Simulation summary

PtNiGeSi [P4mm] was studied in r2SCAN, where its D(E) averaged from about 0.2 eV below to about 0.2 eV above EF equals 0.242 states/eV per atom and its average Fermi velocity equals 6.482 10⁵ m/s.
Within PBEsol, a (110)-oriented film of silica (SiO₂) (around 12 angstroms thick, outermost oxygen swapped out for sulfur) is found to have an electron work function of 3.9 eV.
Mg₂ZnO₃ [P-3m1] was studied in PBEsol, where its lattice parameter a equals 2.997 angstrom and its c-axis length equals 7.308 angstrom.
Neutral V_Se (site 3 of 3) in ordered In₀.₂₅Ga₀.₇₅Se₀.₇₅S₀.₂₅ [P3m1] (supercell size: 32 atoms) was studied in HSE06@PBE, where its theoretical widest DOS gap near the Fermi level EF equals 0.592 eV and its theoretical E_LUMO − E_HOMO equals 0.592 eV.
Within PBE, Pd₂GaSb(100) surface [Pmn2₁] (slab thickness = 5.6 Å) (remark: doubtful: it includes the strain energy of another functional's geometry) is found to have a surface formation energy of 0.9 J/m^2.
Measurements on PdSe2 (Pbca) find a volume of 21.20 Å³/atom (diffraction). pyrite-type palladium diselenide was studied in SevenNet-0 (machine-learned potential), where its cell volume per atom equals 20 Å³ per atom.
Pb_Ga (site 2 of 4) in ordered In₀.₅Ga₀.₅S₀.₁₂₅Se₀.₈₇₅ [Pm] (doped with 12.5% lead) was studied in PBE+D3(BJ) (remark: doubtful: the moment doesn't fit the electron count, so bands are partly filled on this k-mesh), where its total spin moment ms of the cell equals 0.559 μ_B and its maximum local spin moment equals 0.073 μ_B.
Neutral V_B (site 2 of 2) in FeNiB₂ [Amm2] (supercell size: 24 atoms) was studied in PBEsol, where its max. displacement of host atoms equals 0.069 angstrom.